Simulation summary

Compound & Symmetry & System & Theory & Remark & Result & experiment \\
\hline
Ta$_{4}$Pt$_{3}$Se$_{6}$S$_{8}$ & P$\bar{3}$, No. 147 & - & r²SCAN & the magnetic order is undecided & largest atomic moment 0.28 μB; magnetisation 0.06 T; size of the spin polarisation at Fermi level 45 % & - \\
VCrB$_{8}$ (111) & Pmmm, No. 47 & spin-unpolarized & r²SCAN & - & work function 4.4 eV & - \\
monoclinic Li$_{2}$ZrO$_{3}$ & - & start: r²SCAN & GW (G0W0 from r²SCAN) & - & calculated band gap 6.3 eV & smallest direct gap = 5.5 eV (powder, UV-vis diffuse reflectance) \\
BaCu$_{2}$O$_{4}$ & Fmmm, No. 69 & - & r²SCAN+U & - & density 4.98 g/cm³; energy above competing phases 5 meV/atom & - \\